formula, space group, case, theory, remark, result, measured
CuAu-type PtNi, -, under 4 GPa pressure, MEAM (force field), -, volume per atom 12.8 A^3/atom, -
ordered WTiSe0.5S0.5Te3, Pm, -, MACE-MPA-0 (machine-learned potential), doubtful: it includes the strain energy of another functional's geometry, E_f -0.47 eV per atom, -
WMoS2Se2, P-6m2, -, PBE+D3(BJ), -, direction-averaged hole mass m_h (harmonic mean) 0.760 m₀, -
yttrium tantalate, P-4m2, -, HSE06@PBE, -, calculated smallest direct gap 4.802 eV, YTaO4 (C2/c): band gap 5.0 eV (transmittance)
Bi2 Cd1 Si1, P3m1, -, PBEsol, -, density of electronic states g(E) within roughly 0.2 eV on either side of the Fermi level 0.465 states/eV per atom; Fermi velocity averaged over the Fermi surface 4.303 10⁵ m/s, -
SiGe5N8, Pm, +2.25% shear strain between [010] and [001], PBEsol, -, average distance from each atom to its closest neighbor 1.805 Å; shortest N–neighbor distance in the first coordination shell 1.739 Å; distance from N to its farthest first-shell neighbor 1.872 Å, -
ZrNbO4, P-4m2, -, LDA, -, bulk modulus B_0 225 GPa, -
Hf1 Mo1 O5, Pmn21, under 4 GPa pressure, HSE06@PBE, -, calculated smallest direct gap 2.405 eV, -
Ga1 In1 O3, Cm, +3.6% (001) biaxial strain, PBEsol, -, lattice parameter a 12.98 Å; b 3.346 Å; lattice parameter c 5.974 Å; calculated density 6.097 g/cm3; average distance from each atom to its closest neighbor 1.950 Å; shortest In–neighbor distance in the first coordination shell 2.008 Å, -
ordered ReSSe0.75Te0.25, P3m1, -, PBE+D3(BJ), -, volume per atom 18.7 A^3/atom, -
ordered Cs0.5Rb0.5Fe2As2, Cmmm, -1.2% (100) biaxial strain, LDA, -, calculated band-gap energy 0.00 eV, -
Ge1 Pt1 Si1 Ti1, Pmn21, +3% uniaxial deformation along [100], PBE, "doubtful: the average over energy may be far from the value at the Fermi level itself, and can even change the other way", density of electronic states g(E) within roughly 0.2 eV on either side of the Fermi level 0.397 states/eV per atom, -
Bi2 Th1, P4/nmm, -, r2SCAN, -, lattice parameter a 4.542 Å; lattice parameter c 9.374 Å; calculated density 11.16 g/cm3; average distance from each atom to its closest neighbor 3.278 Å; shortest Th–neighbor distance in the first coordination shell 3.311 Å; distance from Th to its farthest first-shell neighbor 3.458 Å, "a = 4.495, c = 9.308 Å (C38 (Cu2Sb type))"
sodium ferrite, C2/m, "under biaxial strain of +1.5% in the (001) plane, other dimensions fixed", PBE, -, maximum local spin moment 3.820 μ_B; strain-induced change in total energy 4.167 meV per atom; mean in-plane stress σ_∥ (positive = tensile) 4.340 GPa, "unstrained NaFeO2 (β, Pna21): ordered moment 4.2 μB (for Fe, 290 K)"
rock-salt strontium sulphide, -, -, PBE, without LO-TO splitting, highest-frequency Γ mode without LO–TO splitting 173 cm^-1, zone-centre TO phonon 185 cm⁻¹
titanium dibromide, -, "nanosheet, uniaxial ε = +1.2% along the shortest lattice translation", PBEsol+SOC, -, ionization energy 4.38 eV, -
MgCd4Se2Te3, I-4m2, +0.75% uniaxial strain along [110], PBEsol, -, lattice parameter a 4.497 Å; lattice parameter c 30.92 Å; calculated density 5.391 g/cm3; average distance from each atom to its closest neighbor 2.711 Å; shortest Mg–neighbor distance in the first coordination shell 2.595 Å; distance from Mg to its farthest first-shell neighbor 2.595 Å, -
Cl1 Cu2 Li2 N1, Immm, -, PBE, doubtful, CBM effective mass 0.44 m₀, -
In2 S6 Zn3, P3m1, "under biaxial strain of +3.6% in the (0001) plane, other dimensions fixed", r2SCAN+D4, -, strain-induced change in total energy 26.12 meV per atom; mean in-plane stress σ_∥ (positive = tensile) 5.054 GPa, -
Cd1 O2 Sn1, P4mm, under 2 GPa pressure, HSE06@PBE, -, calculated band-gap energy 0.85 eV, -
Mo1 N2 V1, P4/mmm, under 10 GPa pressure, PBEsol, doubtful, density of electronic states g(E) within roughly 0.2 eV on either side of the Fermi level 0.718 states/eV per atom, -
ordered CdS0.4Se0.2Te0.4, R3m, -1.5% uniaxial deformation along [0001], Stillinger-Weber (force field), -, volume per atom 28.6 A^3/atom, -
H1 Se1, P41212, -, rSCAN, -, CBM effective mass 0.86 m₀, -
In1 Li1 O1, P4/mmm, -, RPBE, -, density of electronic states g(E) within roughly 0.2 eV on either side of the Fermi level 0.166 states/eV per atom; Fermi velocity averaged over the Fermi surface 7.277 10⁵ m/s, -
O5 V1 W1, I4mm, under 20 GPa pressure, PBE, -, volume per atom 14.5 A^3/atom, -
Ba2 O6 Sn1 Ti1, I4/mmm, at the lattice parameters of Pb2SnTiO6, PBEsol, -, static relative permittivity 27.7, -
Mo1 N3 Ti2, P-3m1, under 4.5 GPa pressure, PBEsol, -, lattice parameter a 2.941 Å; lattice parameter c 7.463 Å; calculated density 6.940 g/cm3; average distance from each atom to its closest neighbor 2.093 Å; shortest Mo–neighbor distance in the first coordination shell 2.151 Å; distance from Mo to its farthest first-shell neighbor 2.151 Å, -
ordered Mo0.75W0.25S2, Imm2, -, MACE-MPA-0+D3(BJ) (machine-learned potential), -, E_f -0.98 eV per atom, -
Cr1 N2 W1, P-3m1, -, PBE, -, magnetization M 0.03 Bohr magnetons per atom, -
ordered W0.5Mo0.5N, Pmm2, "+2% strain along the [100] axis, no transverse cell relaxation", PBEsol, -, Fermi velocity averaged over the Fermi surface 5.275 10⁵ m/s, -
ordered Hg0.5Zn0.5S0.5Se0.5, P3m1, +0.8% (0001) biaxial strain, Stillinger-Weber (force field), -, volume per atom 24.1 A^3/atom, -
ordered Cd0.5Zn0.5O, P3m1, +1.5% (10-10) biaxial strain, PBEsol, -, lattice parameter c 5.721 Å; calculated density 6.188 g/cm3; average distance from each atom to its closest neighbor 2.023 Å; shortest O–neighbor distance in the first coordination shell 1.947 Å; distance from O to its farthest first-shell neighbor 2.208 Å; out-of-plane strain normal to (10-10) -1.981 %, -